First-principles data

[PBE] B1 scandium nitride, -2% (001) biaxial strain (remark: without LO-TO splitting): highest optical phonon frequency at Γ = 350 cm^-1 [lab value: ScN (Fm-3m): highest zone-centre phonon 340.7 cm⁻¹ (film, spectroscopic ellipsometry)]
[PBEsol] monoclinic LaTa3O9 (C2/m), uniaxial [010] strain of +1% (remark: doubtful): electron effective mass m* = 0.46 m_e
[optB88-vdW] monoclinic Ni3In2Bi2 (C2/m), +3% (100) biaxial strain: theoretical bandgap energy = 0.00 eV
[r2SCAN] cubic NbTe2 (niobium ditelluride) (Pa-3) (remark: doubtful: it includes the strain energy of another functional's geometry): E_f = -0.13 eV per atom